LDA run on hexagonal ordered Zn0.75Hg0.25Te (space group P6_3mc) finished: conduction-band effective mass = 0.06 m0
optB86b-vdW run on monoclinic gold lead sulfide (Au2PbS3) (space group Cc), +1% axial strain along [010] at fixed cross-section finished: harmonic mean of the directional hole effective masses = 0.367 m0
r2SCAN+D3(BJ) run on monoclinic Bi2In4SeTe8 (space group Cm) finished: mean atomic volume = 32.1 Å³ per atom
MACE-MPA-0 (machine-learned potential) run on ST12 carbon finished: mean atomic volume = 5.5 Å³ per atom [measured: C (Fd-3m): volume = 5.67 Å³/atom (293 K, diffraction)]
MACE-MPA-0 (machine-learned potential) run on YAu2Tl (space group Fm-3m) finished: minimum optical phonon frequency ω_min at the Γ point (imaginary modes negative) = 57.90 cm^-1
GGA-PBEsol run on hexagonal Th-Hg compound ThHg2 (space group P6_3/mmc), (10-10)-plane biaxial strain: -1.2% (remark: without LO-TO splitting) finished: highest Γ-point phonon frequency = 137 cm^-1
GGA-PBEsol run on cubic GeO4Ti (space group F-43m), cell parameters taken from SiGeO4 (remark: doubtful) finished: harmonic mean of the directional hole effective masses = 2.304 m0
vdW-DF-cx run on monoclinic ordered MoS0.5SeTe0.5 (space group P2_1/m), (001)-plane biaxial strain: +2.4% finished: conduction-band effective mass = 0.71 m0
GFN1-xTB (tight binding) run on In5Ga3N8 (space group P-4) finished: minimum optical phonon frequency ω_min at the Γ point (imaginary modes negative) = 71.90 cm^-1
GGA-PBEsol run on paraelectric lithium niobate (space group R-3c), +2% axial strain in the [1-100] direction (remark: doubtful) finished: conduction-band effective mass = 0.58 m0
PW91 run on germanium finished: bulk elastic modulus = 60 GPa [measured: bulk modulus = 77 GPa (298 K)]
MACE-MPA-0 (machine-learned potential) run on orthorhombic palladium nickel germanide (PdNiGe2) (space group Pmn2_1) finished: mean atomic volume = 15.2 Å³ per atom
GGA-PBE run on rhombohedral potassium scandium oxide (KScO2) (space group R-3m), (0001)-plane biaxial strain: -1.6% finished: minimum optical phonon frequency ω_min at the Γ point (imaginary modes negative) = 122.2 cm^-1
LDA run on monoclinic CoGePd3Si3 (space group Pm), (001)-plane biaxial strain: -1% finished: mean density of states in a window of roughly ±0.2 eV centred on E_F = 0.280 states/eV per atom, E_strain = 2.222 meV/atom, average of the two in-plane principal stresses (tension taken as positive) = -2.553 GPa
GGA-PBE run on Ag3In (space group Pm-3m), on the lattice of Mg3In finished: ⟨d_NN⟩ = 3.183 angstrom, average nearest-neighbor distance at the 12-coordinate Ag site = 3.183 angstrom
GGA-PBE run on WS2, sheet, +2% biaxial strain in its plane finished: minimum optical phonon frequency ω_min at the Γ point (imaginary modes negative) = 280.9 cm^-1
r²SCAN run on half-Heusler NiSbSc finished: mean atomic volume = 18.8 Å³ per atom
r²SCAN run on zirconium vanadium tungsten selenide (Zr2VWSe8), sheet, cell parameters taken from Zr2VWS8 (remark: doubtful) finished: net magnetic moment μ = 0.16 μ_B/atom
GGA-PBE run on cubic hafnium cobalt silicide (HfCoSi) (space group F-43m) finished: mean atomic volume = 16.1 Å³ per atom
GGA-PBEsol run on GeTaCSn (space group P3m1), at 4 GPa finished: mean atomic volume = 18.2 Å³ per atom
rev-vdW-DF2 run on WReS4 (space group P-6m2), at 1.5 GPa finished: net magnetic moment μ = 0.00 μ_B/atom
GGA-PBEsol run on monoclinic ordered In0.75Ga0.25P0.5As0.5 (space group Cm), -1% axial strain in the [010] direction finished: E_strain = 0.725 meV/atom, axial stress under uniaxial loading (tensile positive) = -0.892 GPa
EAM (force field) run on B2 CoFe (space group Pm-3m), at 4.5 GPa (remark: without LO-TO splitting) finished: highest Γ-point phonon frequency = 302 cm^-1
GGA-PBE run on AuIn (space group P4/mmm), +1% uniaxial strain along [001] finished: mean density of states in a window of roughly ±0.2 eV centred on E_F = 0.320 states/eV per atom, average Fermi velocity = 11.41 10⁵ m/s, E_strain = 0.536 meV/atom, axial stress under uniaxial loading (tensile positive) = 0.890 GPa